{"compound": "ordered TiSi0.75Ge0.25", "space_group": "Fmmm", "system": "As at the Si position (As_Si) (next to 2 Ge, 2 Si and 8 Ti), with 8.33% arsenic", "method": "r²SCAN", "density of states within about 0.4 eV of the Fermi level [states/eV per atom]": 0.563}
{"compound": "C2 Mo1 Si1", "space_group": "P3m1", "system": "P at the C position (P_C) (next to 4 Mo), 1/16 substitution", "method": "revPBE", "density of states within about 0.4 eV of the Fermi level [states/eV per atom]": 0.381}
{"compound": "Al6 Cu2 Ru1", "space_group": "P-3m1", "method": "GGA-PBE", "density of states within about 0.4 eV of the Fermi level [states/eV per atom]": 0.388}
{"compound": "Co3Ga", "space_group": "P63/mmc", "system": "Ge substituting for Ga, 1 in 6", "method": "r²SCAN", "density of states within about 0.4 eV of the Fermi level [states/eV per atom]": 1.063, "spin polarisation near the Fermi level [%]": -70.08, "net spin moment of the cell [μB]": 27.7, "largest spin moment on one atom [μB]": 1.689}
{"compound": "C1b MnPtSn", "method": "LDA", "density of states within about 0.4 eV of the Fermi level [states/eV per atom]": 0.570, "spin polarisation near the Fermi level [%]": -9.15, "largest spin moment on one atom [μB]": 3.517, "lab value": "ordered moment = 3.52 μB (cubic half-Heusler, for Mn, 2 K, powder neutron diffraction)"}
{"compound": "N3 Nb2 Ta1", "space_group": "P-6m2", "method": "LAK", "density of states within about 0.4 eV of the Fermi level [states/eV per atom]": 0.066}
{"compound": "Au1 Mg1 Na4", "space_group": "I422", "system": "neutral Au on the Na site (Au_Na), 24 atoms per supercell", "method": "GGA-PBEsol", "density of states within about 0.4 eV of the Fermi level [states/eV per atom]": 0.375}
{"compound": "Al1 N2 Nb1", "space_group": "R-3m", "method": "LDA", "density of states within about 0.4 eV of the Fermi level [states/eV per atom]": 0.227}
{"compound": "Nb1 O8 Ta2 W1", "space_group": "P-1", "method": "GGA-PBEsol", "density of states within about 0.4 eV of the Fermi level [states/eV per atom]": 0.426}
{"compound": "ordered Al0.5Ga1.5CO", "space_group": "Pm", "method": "revPBE+D3", "density of states within about 0.4 eV of the Fermi level [states/eV per atom]": 0.107}
{"compound": "ordered Zr0.75Ti1.25N", "space_group": "Amm2", "system": "neutral Ti on the Zr site (Ti_Zr) (site 2 of 3), 24 atoms per supercell", "method": "GGA-PBEsol", "density of states within about 0.4 eV of the Fermi level [states/eV per atom]": 0.549}
{"compound": "Si5Ge2Sn3", "space_group": "Cm", "method": "SCAN", "density of states within about 0.4 eV of the Fermi level [states/eV per atom]": 0.078}
{"compound": "Hf2 N6 Nb3 W1", "space_group": "P3m1", "system": "neutral W vacancy (V_W), 48 atoms per supercell", "method": "GGA-PBE", "density of states within about 0.4 eV of the Fermi level [states/eV per atom]": 0.315}
{"compound": "InGaAsBi", "space_group": "Pmm2", "system": "neutral Bi vacancy, under +2.4% of biaxial strain in the (100) plane ({100} on the underlying tetragonal axes), 32-atom cell", "method": "RPBE+D3", "density of states within about 0.4 eV of the Fermi level [states/eV per atom]": 0.206}
{"compound": "HfZr2N3", "space_group": "P-3m1", "method": "GGA-PBE", "density of states within about 0.4 eV of the Fermi level [states/eV per atom]": 0.314}
{"compound": "NbW2MoSe8", "space_group": "Pmm2", "system": "neutral Se vacancy (site 1 of 4), 24-atom cell", "method": "rSCAN", "remark": "doubtful", "density of states within about 0.4 eV of the Fermi level [states/eV per atom]": 0.314}
{"compound": "C1 Si5", "space_group": "I-4m2", "system": "neutral C vacancy (V_C), 54 atoms per supercell", "method": "r²SCAN", "density of states within about 0.4 eV of the Fermi level [states/eV per atom]": 0.107}
{"compound": "ordered Hf0.4Zr0.2Ti0.4N", "space_group": "C2/m", "method": "r2SCAN+SOC", "density of states within about 0.4 eV of the Fermi level [states/eV per atom]": 0.383}
{"compound": "Co2 Fe2 Mn2 Pd1 Pt1", "space_group": "R3m", "method": "GGA-PBE", "density of states within about 0.4 eV of the Fermi level [states/eV per atom]": 0.932, "spin polarisation near the Fermi level [%]": -29.72, "largest spin moment on one atom [μB]": 3.406}
{"compound": "Cd1 Pd15 Si8", "space_group": "Cm", "method": "GGA-PBE", "density of states within about 0.4 eV of the Fermi level [states/eV per atom]": 0.239}
{"compound": "ordered NbSe1.75Te0.25", "space_group": "P3m1", "system": "neutral Se vacancy (V_Se) (site 5 of 7), 36 atoms per supercell", "method": "GGA-PBE", "remark": "doubtful", "density of states within about 0.4 eV of the Fermi level [states/eV per atom]": 0.698}
{"compound": "Hf4CN3", "space_group": "Pm-3m", "method": "r²SCAN", "density of states within about 0.4 eV of the Fermi level [states/eV per atom]": 0.270}
{"compound": "Au1 Cd1 Li2", "space_group": "Fm-3m", "system": "Hg at the Au position (Hg_Au), with 25% mercury", "method": "LDA", "remark": "doubtful", "density of states within about 0.4 eV of the Fermi level [states/eV per atom]": 0.335}
{"compound": "Cu2 F1 N1", "space_group": "P-4m2", "system": "O at the F position (O_F), with 25% oxygen", "method": "RPBE+D3", "density of states within about 0.4 eV of the Fermi level [states/eV per atom]": 0.366}
{"compound": "TaWS2Se2", "space_group": "P3m1", "system": "neutral Se-on-W antisite, 24-atom cell", "method": "LDA", "density of states within about 0.4 eV of the Fermi level [states/eV per atom]": 0.492}
{"compound": "FeSi-type PtGa", "method": "r²SCAN", "remark": "doubtful", "density of states within about 0.4 eV of the Fermi level [states/eV per atom]": 0.204}
{"compound": "Ni1 Pd3 Pt2 Si3", "space_group": "Amm2", "method": "r²SCAN", "density of states within about 0.4 eV of the Fermi level [states/eV per atom]": 0.199, "energy of mixing from Pd4Pt2Si3 and Ni4Pt2Si3 in the Amm2 structure [meV/atom]": -20.81}
{"compound": "ordered WSe0.5Te1.5", "space_group": "Pm", "method": "r2SCAN+rVV10", "density of states within about 0.4 eV of the Fermi level [states/eV per atom]": 0.247}
{"compound": "ordered Ba0.75Sr0.25", "space_group": "P63/mmc", "system": "neutral N at an interstitial site (N_i), 24 atoms per supercell", "method": "GGA-PBEsol", "density of states within about 0.4 eV of the Fermi level [states/eV per atom]": 1.581}
{"compound": "Sn2Si3C4Ge", "space_group": "P3m1", "system": "neutral C vacancy (next to 3 Si and 1 Sn), 40-atom cell", "method": "GGA-PBE", "density of states within about 0.4 eV of the Fermi level [states/eV per atom]": 0.146}
{"compound": "V2AlC MAX phase", "space_group": "P63/mmc", "system": "neutral Al vacancy, 32-atom cell", "method": "revTPSS", "density of states within about 0.4 eV of the Fermi level [states/eV per atom]": 0.618}
{"compound": "Mo2 S8 Ta1 W1", "space_group": "Pmm2", "system": "neutral Ta self-interstitial (Ta_i), 24 atoms per supercell", "method": "GGA-PBE", "density of states within about 0.4 eV of the Fermi level [states/eV per atom]": 0.259}